ScSb₃S₂Se₂Te₂ in Cm; r2SCAN+D3(BJ); calculated VBM–CBM gap: 0.59 eV
Ag3CuTl4Te8 in P-4; MGGAC (remark: doubtful: the gap is so narrow that the bands may be crossed or inverted); calculated VBM–CBM gap: 0.14 eV
AgAlSe2 in Amm2; HSEsol; calculated VBM–CBM gap: 0.00 eV [experiment: AgAlSe2 (I-42d): band gap 2.55 eV]
FeBi₆O₁₂ in R3̄; DFT-HSE06; calculated VBM–CBM gap: 0.00 eV
CsHgN₃O₆ in R3, (0001) in-plane biaxial strain of -1.5%; DFT-HSE06 (remark: doubtful: two programs disagree under PBEsol); calculated VBM–CBM gap: 2.59 eV
Rb₂Cu₂STe in Amm2, -3% [010] uniaxial strain; DFT-HSE06; calculated VBM–CBM gap: 2.47 eV
C₇H₄BrNO in P2₁; DD-r2SCANH; calculated VBM–CBM gap: 5.10 eV
BaLa₂Nb₂O₉ in I4/mmm; WC; calculated VBM–CBM gap: 1.52 eV
V2Sn3Se10 in P-3m1, at 4 GPa; HSE06+D3(BJ); calculated VBM–CBM gap: 0.00 eV
ScBi₃Sb₂Te₉ in P3m1; HSE06+D3; calculated VBM–CBM gap: 0.66 eV
Au₆NiBi in P4/mmm, fixed Pd₆NiBi cell; DFT-r2SCAN; calculated VBM–CBM gap: 0.00 eV
TiSnS₂Se₂ in Cm, -1.6% [010] uniaxial strain; rVV10; calculated VBM–CBM gap: 0.00 eV
RbKNaSb in P63mc; HSEsol; calculated VBM–CBM gap: 0.83 eV
ZrCo₂Sb in P6₃/mmc; HSE12; calculated VBM–CBM gap: 0.00 eV
Zr₃NbAl₂C₂ in P3m1, +2% equibiaxial strain in (0001), other strain components zero; DFT-PBEsol; calculated VBM–CBM gap: 0.00 eV
C₁₂Br₈N₄S₂ in C2/m; HSE06+D3(BJ); calculated VBM–CBM gap: 0.00 eV
Ta₃CrAl₂C₂ in P3m1, (0001) in-plane biaxial strain of +3%; DFT (LDA); calculated VBM–CBM gap: 0.00 eV
TiPt₂S₃Se₃ in P3m1, (0001) in-plane biaxial strain of -1.6%; HSEsol; calculated VBM–CBM gap: 0.50 eV
NbW₄Co₅ in P4/mmm; DFT-HSE06; calculated VBM–CBM gap: 0.00 eV
NbSnPtS6 in P3m1, +1.12% shear strain between [1-100] and [11-20]; DFT-HSE06; calculated VBM–CBM gap: 0.00 eV
CuCdAlSe₃ in Cm; DFT-HSE06; calculated VBM–CBM gap: 1.39 eV
theta-alumina, +3.6% axial strain along [100] at fixed cross-section; DFT-HSE06; calculated VBM–CBM gap: 6.28 eV [experiment: unstrained Al2O3 (θ, C2/m): band gap 7.4 eV]
Hf₃NbCN₃ in Amm2, (001) in-plane biaxial strain of -1%; MS-PBEl; calculated VBM–CBM gap: 0.00 eV
EuGe₂P₂ in R3̄m; DFT-HSE06; calculated VBM–CBM gap: 0.00 eV